DFT results

KSr2Ta3O10 (space group Amm2) | HSE06 | computed lowest direct bandgap: 4.01 eV | crystallographic density D_x: 6.48 g/cc | E_hull (compound itself excluded from the hull): 16 meV/atom
InSn2Cl5 (space group P21/c) | HSE06 | computed lowest direct bandgap: 3.27 eV
Rb2WO4 (space group C2/m) | HSE06 | computed lowest direct bandgap: 6.31 eV
TmOI (space group P4/nmm) | HSE06 (remark: 4f levels left out) | computed lowest direct bandgap: 4.59 eV
Pb2PoO3(TeO3) (space group P21) | HSE06 | computed lowest direct bandgap: 3.75 eV
SrGa2P2 (space group P63/mmc) | HSE06 | computed lowest direct bandgap: 1.20 eV
Rb2SrP2O7 (space group C2/c) | HSE06 | computed lowest direct bandgap: 6.59 eV
Cu2MgTe2 (space group P-3m1) | HSE06 | computed lowest direct bandgap: 1.90 eV
RbB2F7 (space group C2) | HSE06 | computed lowest direct bandgap: 10.56 eV
Cs2AgAsBr6 (space group Fm-3m) | HSE06 | computed lowest direct bandgap: 2.63 eV
CsYZnSe3 (space group Cmcm) | HSE06 | computed lowest direct bandgap: 3.13 eV | crystallographic density D_x: 4.70 g/cc | E_hull (compound itself excluded from the hull): -32 meV/atom; vs measured: band gap = 2.41 eV ((010) face, optical), density = 4.864 g/cm³ (orthorhombic, 153 K, calculated from lattice parameters, X-ray)
Li2CdSiO4 (space group I-42m) | HSE06 | computed lowest direct bandgap: 5.08 eV
matlockite (PbClF) (space group P4/nmm) | HSE06 | computed lowest direct bandgap: 4.62 eV; vs measured: band gap = 5.2 eV (single crystal, reflection spectroscopy)
TlBi(IO3)4 (space group Cc) | HSE06 | computed lowest direct bandgap: 3.74 eV
Ag3SbI6 (space group R3) | HSE06 | computed lowest direct bandgap: 2.78 eV
ordered ZnTe0.5S0.5 (space group I-42d) | HSE06 | computed lowest direct bandgap: 2.51 eV